Calculated properties

AuIn (Pnma, orthorhombic) was studied in DFT-HSE06, where its theoretical bandgap energy equals 0.00 eV. Measurements on AuIn (phase not stated) find a band gap of 0 eV (a metal, no gap).

Ni3O4 (Cmmm) (-1.5% biaxial strain in the (001) plane) was studied in DFT-r2SCAN, where its a-axis lattice constant equals 5.743 Å, its lattice parameter b equals 7.771 Å, its length of lattice vector c equals 2.895 Å, its density equals 6.172 g/cc, its mean nearest-neighbor separation equals 1.901 Å and its minimum first-shell distance around O equals 1.863 Å.

Within MS1, Sc3BiO (Pm-3m) (on the lattice of Sc3InO) is found to have an average DOS within approximately ±0.2 eV of the Fermi level of 1.069 states/eV per atom.

CoCuY$_{2}$ (P4/mmm, tetragonal) was studied in DFT-PBEsol (remark: not the ground state), where its elastic constant C$_{12}$ equals 55.14 GPa, its elastic constant C$_{13}$ equals 57.14 GPa, its elastic constant C$_{33}$ equals 133.6 GPa, its elastic constant C$_{44}$ equals 33.46 GPa, its maximum local spin moment equals 0.704 μB and its isotropic Poisson ratio (VRH) equals 0.310.

beta-quartz silicon dioxide was studied in DFT-PBEsol, where its cell volume per atom equals 13.8 A^3/atom. In experiments on it, the volume is 13.23 Å³/atom (diffraction).

Within DFT-PBEsol, ordered PbSi$_{0.25}$Ge$_{0.75}$ (R3m, rhombohedral) is found to have a cell volume per atom of 29.3 A^3/atom.

Within HSE06+D3(BJ), C$_{5}$H$_{12}$N$_{2}$S (P2$_{1}$/c, monoclinic) (external pressure of 0.5 GPa) (remark: doubtful: the cell isn't fully relaxed) is found to have a lowest optical-branch frequency at the BZ center (negative for an imaginary mode) of 41.58 1/cm.

Within DFT-r2SCAN, BaCuZn2 (Cmcm) (+3% biaxial strain in the (100) plane) is found to have a cell volume per atom of 23.4 A^3/atom.

Within HSEsol+SOC, C4H4BI3N2 (P-1) is found to have a theoretical minimum direct band gap of 2.413 eV.

Within DFT-r2SCAN, C$_{2}$N$_{4}$Sn (Pn-3m, cubic) (remark: doubtful) is found to have a m$_{h}$* (harmonic average over directions) of 1.909 m_0.

Ca2PbBr6 (P-31m) was studied in vdW-DF3-opt2, where its lowest optical-branch frequency at the BZ center (negative for an imaginary mode) equals 15.59 1/cm.

In2PSb (P-4m2) was studied in MACE-MPA-0 (machine-learned potential) (remark: without LO-TO splitting), where its highest-frequency Γ mode without LO–TO splitting equals 189 1/cm.

Sr2PI (R-3m) was studied in DFT-r2SCAN, where its elastic constant C$_{33}$ equals 48.41 GPa, its elastic constant C$_{44}$ equals 18.49 GPa, its isotropic Poisson ratio (VRH) equals 0.237, its polycrystalline longitudinal elastic wave velocity v$_{l}$ equals 3.814 km/s, its shear sound speed (polycrystalline) equals 2.239 km/s and its elastic Debye temperature θ$_{D}$ equals 226.3 K.

Within PET-OMat-S (machine-learned potential), BrClGa$_{2}$Te$_{2}$ (P-1, triclinic) (P-1 ordered phase, 50% dissimilar pairs) (remark: doubtful: it includes the strain energy of another functional's geometry) is found to have a configurational energy (Cm ordering taken as zero) of -0.171 meV per atom.

Within MACE-MPA-0 (machine-learned potential), Ag2CuSbTe4 (I-42m) is found to have a bulk modulus of 37 GPa.

Al4ZrHfO10 (Amm2) was studied in DFT-PBEsol, where its cell volume per atom equals 11.1 A^3/atom.

Within DFT-r2SCAN, AuMn$_{3}$Nb$_{2}$ (P6$_{3}$/mmc, hexagonal) is found to have an average DOS within approximately ±0.4 eV of the Fermi level of 0.875 states/eV per atom, a polycrystalline shear modulus in the Voigt-Reuss-Hill approximation of 98.44 GPa, a Hill-averaged Young's modulus of 260.1 GPa, an elastic constant C$_{11}$ of 393.5 GPa, an elastic constant C$_{12}$ of 163.2 GPa and an elastic constant C$_{13}$ of 176.3 GPa.

silver tetrachloroaurate (AgAuCl$_{4}$) (C2/m, monoclinic) was studied in PET-MAD-S 1.6+D3(BJ) (machine-learned potential), where its formation energy equals -0.51 eV/atom.

Within vdW-DF2, ordered Rb$_{0.8}$K$_{0.2}$H (R-3m, rhombohedral) (remark: doubtful) is found to have a m$_{h}$* (harmonic average over directions) of 0.991 m_0.

Within DFT (LDA), Nb4GaC2P (P-6m2) is found to have a reflectance R at λ = 589 nm of 51.34 %, an index of refraction at 589 nm of 3.819, an extinction coefficient k at 589 nm of 2.858, an index of refraction at 193 nm of 2.108 and an extinction coefficient k at 193 nm of 2.599.

Within r2SCAN+D3(BJ), C$_{18}$H$_{8}$N$_{4}$Te$_{2}$ (C2/m, monoclinic) is found to have a density of 2.559 g/cc, a mean nearest-neighbor separation of 1.272 Å, an a-axis lattice constant of 10.99 Å, a lattice parameter b of 18.95 Å, a length of lattice vector c of 3.357 Å and an angle β between the conventional lattice vectors a and c of 96.39 °.

La2Y3ScO9 (P3m1) was studied in DFT-PBEsol, where its formation energy equals -3.51 eV/atom.

Within DFT-r2SCAN, Ca2Sb2O7 (P21) (remark: doubtful: two programs disagree under PBEsol) is found to have a theoretical bandgap energy of 1.19 eV. As measured, Ca2Sb2O7 (Imma) has a band gap of 4.02 eV.

monoclinic As2AuCs4Cu (C2/m) (lattice parameters set to Cs4CuAgAs2 values) was studied in DFT-HSE06, where its theoretical bandgap energy equals 1.59 eV.

Within DFT-PBEsol, GdSiZn (P-6m2, hexagonal) is found to have a polycrystalline longitudinal elastic wave velocity v$_{l}$ of 5.065 km/s, a shear sound speed (polycrystalline) of 3.124 km/s and an elastic Debye temperature θ$_{D}$ of 381.9 K.

C$_{3}$H$_{12}$GaN (R3m, rhombohedral) was studied in DFT (LDA), where its m$_{h}$* (harmonic average over directions) equals 1.755 m_0.

Within DFT-HSE06, Ag$_{3}$AuSb$_{4}$Te$_{4}$ (P-1, triclinic) (P-1 ordered phase, 33% dissimilar pairs) is found to have a theoretical bandgap energy of 0.00 eV.

CuF$_{6}$Tc (R-3, rhombohedral) (-1.5% (0001) biaxial strain) was studied in DFT-PBEsol (remark: doubtful: the average over energy may be far from the value at the Fermi level itself, and can even change the other way), where its average DOS within approximately ±0.2 eV of the Fermi level equals 1.490 states/eV per atom.

Within DFT-PBEsol, ordered Al$_{0.75}$In$_{0.25}$N (Pm-3m, cubic) is found to have a cell volume per atom of 9.6 A^3/atom.

Within DFT-r2SCAN, Be$_{2}$CuScTe$_{4}$ (Ama2, orthorhombic) is found to have a formation energy of -0.56 eV/atom.

Within mBJ, CdMnTe$_{2}$ (Cm, monoclinic) is found to have a maximum local spin moment of 4.208 μB.

Within DFT-HSE06, chromium diarsenide (CrAs$_{2}$) (Pnn2, orthorhombic) (external pressure of 5 GPa) is found to have a maximum local spin moment of 2.893 μB.